With r²SCAN, we obtain for Pb₂OSe (Pmmn) a net moment of 0.00 μB per atom.
Calculations on K₂GeSe₃ (P1̄) with r²SCAN yield a density of 3.36 g/cm³, an energy above competing phases of -14 meV/atom and a cohesive energy of 3.21 eV/atom. As measured, it has a density of 3.48 g/cm³ (triclinic, directly measured density).
Calculations on SrTeO3 (P21/c) with r²SCAN yield a bulk modulus of 48 GPa.
With HSE06, we obtain for chalcopyrite copper aluminum ditelluride a theoretical least direct gap of 2.26 eV. When CuAlTe2 (I-42d) is measured, the band gap is 2.06 eV.
Calculations on CaNdAlO4 (I4mm) with the Bethe-Salpeter equation (on r2SCAN's bands) yield a binding energy of the lowest singlet exciton by the Bethe-Salpeter equation of 0.429 eV, a height of the lowest singlet exciton above the lowest triplet of 27.1 meV, a best-polarised oscillator strength of the first bright exciton of 0.3 per nm³, a total oscillator strength of the first bright exciton of 0.21 per nm³, a separation of the lowest singlet from the first that isn't dark of 0.000 meV and a height of the first bright exciton above the lowest singlet of 0.000 meV.
Calculations on ditellurium pentoxide (100) (P2₁) with r²SCAN yield a surface energy of 0.73 J/m².
With r²SCAN, we obtain for ordered Hf₀.₅Ti₀.₅Pd₃ (P6₃/mmc) a volume of 15.3 Å³ per atom.
Calculations on Ag₂InGaTe₂Se₂ (C2) with r2SCAN+rVV10 yield a Debye mean of the sound speeds of 1.74 km/s, a highest sound speed in any direction of 3.65 km/s, a lowest sound speed in any direction of 1.20 km/s, an acoustic impedance of a polycrystal of 20.1 MRayl and a least lattice thermal conductivity at 300 K by Cahill's model of 0.38 W/(m K).
Calculations on TaMo₄ (I4/mmm) with r²SCAN yield a density of 11.68 g/cm³, an energy above competing phases of -2 meV/atom, a cohesive energy of 6.19 eV/atom and a states at Fermi level of 0.37 per eV per atom.
Calculations on Cu₃AsSe₃S (Cm) with r²SCAN (remark: without scattering by electrons) yield a lattice thermal conductivity along a at 300 K by the Boltzmann equation in r2SCAN of 3.96 W/(m K), a lattice thermal conductivity along b at 300 K by the Boltzmann equation in r2SCAN of 4.10 W/(m K), a lattice thermal conductivity along c at 300 K by the Boltzmann equation in r2SCAN of 3.82 W/(m K), a mean lattice thermal conductivity with one isotope of each element at 300 K by the Boltzmann equation in r2SCAN of 3.94 W/(m K) and a lattice thermal conductivity in its best direction at 300 K by the Boltzmann equation in r2SCAN of 4.10 W/(m K).
Calculations on Sc3ReO (Cmcm) with r²SCAN yield a theoretical band gap of 0.00 eV.
Calculations on Pb₃SnTe₄ (P4/mmm) with r2SCANh yield a net moment of 0.00 μB per atom.